Computed values

DFT-PBEsol gives YZnSi (space group P-62m) a mean atomic volume of 18.5 A^3/atom. PET-MAD-S 1.6+D3(BJ) (machine-learned potential) gives 33R-SiC (space group R3m) a mean atomic volume of 10.2 A^3/atom. As measured, SiC (P3m1) has a volume of 10.35 Å³/atom (diffraction). vdW-DF2 predicts that TiMoRu3Ir3 (space group P4mm) has a mean atomic volume of 15.6 A^3/atom. rev-vdW-DF2 gives CoI2 (space group P-3m1) a mean atomic volume of 26.7 A^3/atom. SevenNet-l3i5 (machine-learned potential) predicts that ordered PbS0.75Se0.25 (space group C2/m) has a mean atomic volume of 27.8 A^3/atom. DFT-PBEsol predicts that ScAlO3 perovskite (uniaxial strain ε = +1.5% along [001]) has a mean atomic volume of 9.3 A^3/atom. Experimentally, unstrained ScAlO3 (Pnma) has a volume of 9.30 Å³/atom (283 K, diffraction). GFN1-xTB (tight binding) predicts that Ga3AlO6 (space group Cm) (+2% biaxial strain in the (001) plane) has a mean atomic volume of 11.4 A^3/atom. RPBE+D3 gives gamma-InSe (space group R3m) a mean atomic volume of 30.2 A^3/atom. DFT-PBEsol gives ordered Ta0.5Nb0.5N (space group P-3m1) (25% unlike-species pairs, P-3m1 ordering) a mean atomic volume of 10.4 A^3/atom. DFT-r2SCAN predicts that Ag12Sn3Sb (space group Pmm2) (uniaxial strain ε = +0.8% along [001]) has a mean atomic volume of 19.0 A^3/atom. DFT-PBE predicts that Cs2BaZrS4 (space group P-3m1) has a mean atomic volume of 31.4 A^3/atom. DFT-r2SCAN gives ordered Zr0.5Ti0.5Si (space group Pmmm) (under 12 GPa) a mean atomic volume of 14.9 A^3/atom.